## In2AlSb3 (space group Cmmm)
hybrid DFT (HSE06) results
calculated VBM–CBM gap: 0.00 eV

## Li₃Sc₃Pd₂PtSi₃ (space group Imm2, #44)
DFT (r2SCAN) results
cell volume per atom: 14.8 A^3/atom

## Pd4Cd3Al (space group I4/mmm)
MACE-MPA-0 (machine-learned potential) results
remark: without LO-TO splitting
maximum zone-center phonon frequency (no LO-TO splitting): 217 cm⁻¹

## Y₂W (space group I4/mmm, #139)
rMS-RPBEl results
cell volume per atom: 26.6 A^3/atom

## Ni12AlP3 (space group P4/mmm)
r²SCAN+rVV10 results
cell volume per atom: 10.4 A^3/atom

## V₄C₂InSn (space group P6̄m2, #187), in the unit cell of V₄C₂SnGe
hybrid DFT (HSE06) results
density of electronic states g(E) within roughly 0.2 eV on either side of the Fermi level: 0.355 states/eV per atom

## Ti₅C₂N₃ (space group Immm, #71), -3% isotropic strain within the (001) plane
SevenNet-0 (machine-learned potential) results
cell volume per atom: 9.5 A^3/atom

## CsKMoOF₅ (space group Imm2, #44), +1% isotropic strain within the (010) plane
hybrid DFT (HSE06) results
calculated VBM–CBM gap: 3.39 eV

## Yb₂PdAuSb₂ (space group P4̄m2, #115)
AM05 results
remark: doubtful: it includes the strain energy of another functional's geometry
ΔHf: -0.93 eV atom⁻¹

## C₂₀H₂₀S₂ (space group P1̄, #2)
SCC-DFTB+LJ (tight binding) results
calculated VBM–CBM gap: 2.70 eV

## CaMgPH (space group R-3m)
hybrid DFT (HSE06) results
calculated lowest direct bandgap: 3.140 eV
harmonic average of the effective mass of holes over crystal directions: 0.408 mₑ

## V₅Se₄ (space group I4/m, #87), +4.5% axial strain along [100] at fixed cross-section
DFT (r2SCAN) results
calculated VBM–CBM gap: 0.00 eV

## InSbSeTe2 (space group R-3m), R-3m order with 0% unlike pairs
SOGGA11 results
remark: doubtful: it includes the strain energy of another functional's geometry
ΔHf: -0.20 eV atom⁻¹

## InAl2NP2 (space group P3m1)
DFT (r2SCAN) results
cell volume per atom: 18.5 A^3/atom

## VTaCTe₂ (space group P3m1, #156)
HSE06+D3(BJ) results
remark: without LO-TO splitting
maximum zone-center phonon frequency (no LO-TO splitting): 605 cm⁻¹

## C₁₄H₁₂N₂O₄ (space group P1̄, #2), P = 3 GPa
DFT (LDA) results
remark: doubtful
me*: 3.51 mₑ

## Sc₂Se₃ (scandium sesquiselenide) (space group Fddd, #70), (001) biaxial strain, ε∥ = +2%, ε⊥ = 0
SG4 results
calculated lowest direct bandgap: 0.445 eV
measured: unstrained Sc2Se3 (Fddd): band gap = 2.13 eV

## CaCrNiAs2 (space group I-4m2), spins 120° spiral
DFT (LDA) results
density of electronic states g(E) within roughly 0.4 eV on either side of the Fermi level: 0.727 states/eV per atom
largest atomic spin magnetic moment: 0.032 Bohr magnetons

## Cd₃Hg₂ZnTe₆ (space group Cm, #8)
DFT-PBEsol results
remark: doubtful: the gap is so narrow that the bands may be inverted
me*: 0.02 mₑ

## CsNaZn₃O₄ (space group Cm, #8)
DFT (r2SCAN) results
cell volume per atom: 14.3 A^3/atom

## AgSn₅Sb₄ (space group I4/mmm, #139)
PET-OMat-S (machine-learned potential) results
compression modulus: 51 GPa

## Na₄BaAs₂ (space group R3̄m, #166)
DFT-PBEsol results
me*: 0.08 mₑ

## Zr₂GeSb₃ (space group P4̄m2, #115)
DFT-PBEsol results
compression modulus: 101 GPa

## Pb₂OF₂ (space group P4₂/nmc, #137), in the unit cell of Sn₂OF₂
DFT (r2SCAN) results
harmonic average of the effective mass of holes over crystal directions: 1.791 mₑ

## Nb2GaC (space group R-3m)
HSE12s results
stiffness matrix element C13: 113.9 GPa
stiffness matrix element C33: 282.1 GPa
stiffness matrix element C44: 51.55 GPa
VRH Poisson's ratio: 0.306
polycrystalline longitudinal elastic wave velocity vl: 6.088 km s⁻¹
isotropic aggregate VS: 3.219 km s⁻¹

## TiVMo₂N₂ (space group Amm2, #38)
HISS results
density of electronic states g(E) within roughly 0.2 eV on either side of the Fermi level: 0.411 states/eV per atom

## Ru₂B₃ (space group P6₃/mmc, #194), P = 10 GPa
r²SCAN-L results
cell volume per atom: 9.2 A^3/atom
measured: Ru2B3 (P63/mmc) at ambient pressure: volume = 9.36 Å³/atom (diffraction)

## palmierite-type Ba₃Nb₂O₈, (0001) biaxial strain, ε∥ = +1%, ε⊥ = 0
revTPSS results
remark: doubtful
harmonic average of the effective mass of holes over crystal directions: 3.254 mₑ

## V3C2 (space group Cmcm)
DFT (LDA) results
density of electronic states g(E) within roughly 0.2 eV on either side of the Fermi level: 0.481 states/eV per atom

## NaAg₃VTe₄ (space group P4̄3m, #215)
DFT (r2SCAN) results
density: 5.300 g/cm³
avg. NN distance rNN: 2.725 Å
cell parameter a: 6.577 Å
⟨d⟩ from the V site to its 4 NNs: 2.622 Å

## andalusite (Al₂SiO₅), applied [100]–[001] shear of +5.4%
DFT-PBEsol results
remark: doubtful: the differences between the cells may be largely numerical noise or rounding
me*: 0.44 mₑ

## UIrSb (space group F-43m)
MACE-MPA-0 (machine-learned potential) results
ΔHf: -0.45 eV atom⁻¹